Computed values

Ca6GaN5 (space group P63/mcm, no. 193), cell parameters taken from Sr6GaN5 by MACE-MPA-0 (machine-learned potential) → elastic stiffness c11 59.19 GPa, elastic stiffness c12 30.34 GPa, elastic stiffness c13 -10.51 GPa, elastic stiffness c33 111.0 GPa, elastic stiffness c44 0.15 GPa
PbVH8 (space group Amm2, no. 38) by GGA-PBEsol (remark: not the ground state) → density of states N(E) averaged over approximately EF ± 0.2 eV 0.316 states/eV per atom, spin polarisation near the Fermi level 54.11 %, largest on-site spin moment 1.947 Bohr magnetons
Ga5AlP6 (space group Cm, no. 8), under uniaxial strain of -3% in the [010] direction by GFN1-xTB (tight binding) → total energy per atom referenced to zero strain 6.863 meV/atom, uniaxial normal stress (compression negative) -3.369 GPa
B1 CeSb, +2% (001) biaxial strain by SevenNet-0 (machine-learned potential) → total energy per atom referenced to zero strain 10.89 meV/atom, average in-plane normal stress (+ tensile, − compressive) 2.551 GPa
Sr2HfSnN4 (space group C2/m, no. 12) by revPBE → reciprocal of the direction-averaged inverse hole effective mass 0.404 mₑ
PtPdNi2 (space group R3m) by MACE-MPA-0 (machine-learned potential) → V/N 13.5 A^3/atom
Fe4Ni (space group Fmmm, no. 69), -2% (001) biaxial strain by EAM (force field) → V/N 11.4 A^3/atom
La4Mn3FeSi4 (space group Pmm2, no. 25), +3% (001) biaxial strain by LAK → net spin moment 0.95 μ_B/atom
SnGe3O8 (space group P2), +2% uniaxial strain along [001], other dimensions held by r²SCAN → total energy per atom referenced to zero strain 4.982 meV/atom, uniaxial normal stress (compression negative) 8.604 GPa
MoWO5 (space group I4mm, no. 107) by r²SCAN → density of states N(E) averaged over approximately EF ± 0.2 eV 0.389 states/eV per atom
Fe6PtNi (space group P4/mmm), -1.5% uniaxial strain along [110] by PET-OMat-S (machine-learned potential) (remark: doubtful: it relaxed to a cell whose proportions differ from the given one's by over 8%) → total energy per atom referenced to zero strain 0.765 meV/atom, uniaxial normal stress (compression negative) -1.404 GPa
ZrTi2O6 (space group C2, no. 5) by HSE06 → theoretical minimum direct band gap 5.557 eV
W2MoSi6 (space group C222, no. 21) by AM05 → E_f -0.51 eV atom⁻¹
tetragonal PbTiO3 (space group P4mm), +3% biaxial strain in the (001) plane by GW (G₀W₀@PBE) → theoretical minimum direct band gap 3.187 eV
InAl2P2As (space group I-4m2) by r²SCAN → theoretical minimum direct band gap 2.139 eV
Zn3S2Se (space group P3m1, no. 156), -1% (0001) biaxial strain by GGA-PBEsol → V/N 19.9 A^3/atom
WC-type MoP by PET-OMAD-S (machine-learned potential) → V/N 14.1 A^3/atom [measured: volume 14.35 Å³/atom (diffraction)]
Zr3Fe4Sb2 (space group P-62m) by MACE-MPA-0 (machine-learned potential) → V/N 17.8 A^3/atom
Cs2Pt3S2Se2 (space group Fmm2), -1% biaxial strain in the (001) plane by HSE06@PBE → theoretical band-gap energy 2.38 eV
LuScAl2O6 (space group Fm-3m, no. 225) by GGA-PBEsol → E_f -3.13 eV atom⁻¹
FePt3Si4 (space group R3, no. 146) by SevenNet-l3i5 (machine-learned potential) → E_f -0.50 eV atom⁻¹
HfSi2C2Sn (space group Imm2, no. 44) by PET-OMAD-S (machine-learned potential) → V/N 14.7 A^3/atom
Nb2Se3 (space group P21/m), -1.2% uniaxial strain along [100] by GGA-PBE → density of states N(E) averaged over approximately EF ± 0.2 eV 0.503 states/eV per atom, total energy per atom referenced to zero strain 0.820 meV/atom, uniaxial normal stress (compression negative) -1.071 GPa
Fe5Co3PtNi (space group Amm2), +2% biaxial strain in the (001) plane, other dimensions held by GGA-PBE → density of states N(E) averaged over approximately EF ± 0.2 eV 0.936 states/eV per atom, spin polarisation near the Fermi level -63.29 %, largest on-site spin moment 2.810 Bohr magnetons